First-principles data

Mo₃C₂ (P6₃/mmc), at a pressure of 8 GPa; DFT (PBEsol); volume: 12 Å³ per atom
Rb2LiBiCl6 (P4/mmm); DFT (PBE); volume: 32 Å³ per atom
Nb₂SiC (P4/mmm); r2SCAN meta-GGA; volume: 14 Å³ per atom
Ir₇Ni (C2/m), biaxial ε∥ = -1.2%, (100) plane; PET-OMat-S (machine-learned potential); volume: 14 Å³ per atom
Sm₃Cr₅GeO₁₄ (P3); PBE+U; volume: 13 Å³ per atom
CdGeH₃F₃ (Pmmm); DFT (PBEsol); volume: 14 Å³ per atom
scandium orthoaluminate (ScAlO₃) (Cm); DFT-LDA; volume: 10 Å³ per atom [expt.: ScAlO3 (Pnma): volume 9.30 Å³/atom (diffraction)]
B2 YZn (Pm3̄m); DFT (PBE); volume: 23 Å³ per atom [expt.: volume 22.90 Å³/atom (diffraction)]
BaCuF₄ (Cmc2₁), under uniaxial strain of +1% in the [100] direction; PET-OMat-S (machine-learned potential); volume: 15 Å³ per atom [expt.: unstrained BaCuF4 (Cmc21): volume 14.46 Å³/atom (diffraction)]
tungsten triselenide (WSe₃) (P4/nmm); DFT (PBEsol) (remark: doubtful: it relaxed to a cell whose proportions differ from the given one's by over 8%); volume: 33 Å³ per atom
LiDySe₂ (R3̄m); PET-OMat-S (machine-learned potential); volume: 23 Å³ per atom
YbMg₂SbBi (P3m1); DFT (PBE); volume: 29 Å³ per atom
Co₆PtMn (P4/mmm); DFT (PBEsol); volume: 11 Å³ per atom
GaAlO₃ (Cm), biaxial ε∥ = -2%, (010) plane; MACE-MPA-0 (machine-learned potential); volume: 10 Å³ per atom
Zr3SiO8 (Cmmm); rigid-ion Morse (force field); volume: 12 Å³ per atom
B2 VRu (Pm3̄m); DFT (PBEsol); volume: 13 Å³ per atom [expt.: volume 13.37 Å³/atom (diffraction)]
Zr₃Si₃N₈ (R3); SevenNet-0 (machine-learned potential); volume: 12 Å³ per atom
Pb₂ZrNbO₆ (P4/mmm), at a pressure of 20 GPa; DFT (PBEsol); volume: 13 Å³ per atom
Ge₅Si₂C (P3m1); DFT-LDA; volume: 19 Å³ per atom
Zn2SeTe (R3m); Stillinger-Weber (force field); volume: 26 Å³ per atom
TaTi₄C₅ (I4/mmm), biaxial ε∥ = +0.8%, (100) plane; DFT (PBE); volume: 11 Å³ per atom
ordered InP₀.₇₅As₀.₂₅ (Cm), biaxial ε∥ = +1.5%, (001) plane; DFT (PBEsol); volume: 26 Å³ per atom
Sr2RuBiO6 (P4/mmm); MACE-MPA-0 (machine-learned potential); volume: 15 Å³ per atom
ordered Mo₀.₂₅W₀.₇₅Te₂ (Pm), under uniaxial strain of -2.4% in the [100] direction; PBE+D3(BJ) (remark: doubtful: the cells may differ in a second way, such as a distortion that only some of them made, so their differences needn't come from the stated change); volume: 24 Å³ per atom